[DFT-LDA] Fe3Ni3Pt2 (space group P4mm, no. 99): average volume per atom = 11.7 Å^3/atom
[SevenNet-0 (machine-learned potential)] MoW2 (space group I4/mmm, no. 139): average volume per atom = 16.1 Å^3/atom
[DFT (r2SCAN)] CGe2 (space group P3m1, no. 156): density of electronic states g(E) within roughly 0.2 eV on either side of the Fermi level = 0.141 states/eV per atom
[DFT (r2SCAN)] La4O8PdZn (space group C2/m, no. 12) (remark: doubtful): electron effective mass m* = 0.62 mₑ
[PET-OMAD-S (machine-learned potential)] rock salt AsLa, under uniaxial strain of +1% in the [111] direction: E_strained − E_unstrained = 0.046 meV per atom, σ_uniaxial (tensile > 0) = 0.138 GPa
[DFT (PBEsol)] Li2NbO6Ta (space group R3, no. 146), at 6 gigapascals (remark: without LO-TO splitting): top zone-centre optical mode = 910 1/cm
[DFT (PBEsol)] Au2Na2SeTe (space group P4mm, no. 99), at 1.5 gigapascals: relative volume variation = -3.557 %
[DFT (PBE)] Ge5Pb3 (space group Cm, no. 8): lowest optical-branch frequency at the BZ center (negative for an imaginary mode) = 20.87 1/cm
[hybrid DFT (HSE06)] O7Os2Sc2 (space group Fd-3m, no. 227): net magnetization = 0.36 μB/atom
[DFT (PBE)] Pb4S2SeTe (space group R3m, no. 160), -3% equibiaxial strain in (0001): average volume per atom = 28.8 Å^3/atom
[HSE06@PBE] AlInO3 (space group R3c, no. 161), -0.8% equibiaxial strain in (0001): computed band gap = 4.12 eV
[DFT (r2SCAN)] Sb (space group R-3, no. 148): density of electronic states g(E) within roughly 0.2 eV on either side of the Fermi level = 0.326 states/eV per atom
[PET-OMat-S (machine-learned potential)] θ-Al2O3, +3% equibiaxial strain in (001): E_strained − E_unstrained = 21.45 meV per atom, average in-plane stress (tensile positive) = 11.52 GPa
[DFT (PBE)] C (space group Fd-3m, no. 227), under uniaxial strain of -3% in the [001] direction (remark: without LO-TO splitting): top zone-centre optical mode = 1337 1/cm [expt.: unstrained C (diamond, Fd-3m): highest zone-centre phonon = 1332.3 cm⁻¹ (triply degenerate, only first-order mode, Raman)]
[HSE06@PBE] Cs3Sb2I9 (space group P-3m1): computed band gap = 2.03 eV [expt.: band gap = 2.04 eV (2D layered, approximate)]
[DFT (PBE)] CdScAlTe4 (space group I-4): electron effective mass m* = 0.44 mₑ
[DFT-LDA] tetragonal OPb: electron effective mass m* = 0.32 mₑ
[PBE+D3(BJ)] Sc2Se3 (space group R-3m, no. 166): electron effective mass m* = 0.53 mₑ
[DFT (PBEsol)] rhombohedral BiFeO3 (space group R3c, no. 161), -0.75% equibiaxial strain in (0001) (remark: doubtful): harmonic mean of the directional hole effective masses = 2.753 mₑ
[DFT-LDA] GeMnP2Te6, isolated sheet: net magnetization = 0.00 μB/atom
[DFT (PBE)] Mo2Se3Te5W2 (space group P3m1, no. 156): computed minimum direct band gap = 0.804 eV
[DFT (PBE)] Ga4N5Y (space group R-3m, no. 166): mass density = 6.749 g/cm³, ⟨d_NN⟩ = 2.192 Å, unit cell dimension a = 3.141 Å, c-axis length = 37.83 Å, Ga-site bond length averaged over the 6 nearest neighbours = 2.182 Å
[optB86b-vdW] BiIn2Sb (space group P4mm, no. 99), at 1.5 gigapascals: computed band gap = 0.00 eV
[MACE-MPA-0 (machine-learned potential)] CoIrRuW (space group Pmmm, no. 47), under uniaxial strain of -1.5% in the [100] direction: lowest optical-branch frequency at the BZ center (negative for an imaginary mode) = 114.4 1/cm
[DFT-LDA] InSbSeTe2, sheet: enthalpy of formation = -0.22 eV atom⁻¹
[HSE06@PBE] ordered Sb2Se1.5Te1.5, isolated sheet, +2.25% uniaxial strain along the shortest lattice vector: computed band gap = 0.86 eV
[DFT (PBEsol)] Ge2HfSi2Ta3 (space group Pm, no. 6): computed band gap = 0.00 eV
[DFT (PBEsol)] Ac2ZnSn (space group Fm-3m): average volume per atom = 30.8 Å^3/atom
[DFT (PBE)] rock salt CHf: Voigt-Reuss-Hill Poisson ratio ν_VRH = 0.194, longitudinal wave velocity of the polycrystalline aggregate = 6.218 km/s, transverse elastic wave velocity in the polycrystal = 3.830 km/s, Debye characteristic temperature from elastic data = 541.5 K [expt.: Poisson's ratio = 0.16, Debye temperature = 549 K (calorimetric, per gram-atom basis, average or preferred value, low-temperature heat capacity)]
[PET-OMat-S (machine-learned potential)] Li2InMg (space group Fm-3m), at 2 GPa: bulk modulus B = 38 GPa
[DFT (PBE)] N2NbZr (space group Imma, no. 74), under uniaxial strain of +1% in the [100] direction: density of electronic states g(E) within roughly 0.4 eV on either side of the Fermi level = 0.393 states/eV per atom
[DFT (PBEsol)] half-Heusler CoSbTi, -3% (111) biaxial strain, out-of-plane dimension fixed: lowest optical-branch frequency at the BZ center (negative for an imaginary mode) = 261.7 1/cm, average high-frequency dielectric constant = 19.11, directionally averaged long-wavelength refractive index = 4.371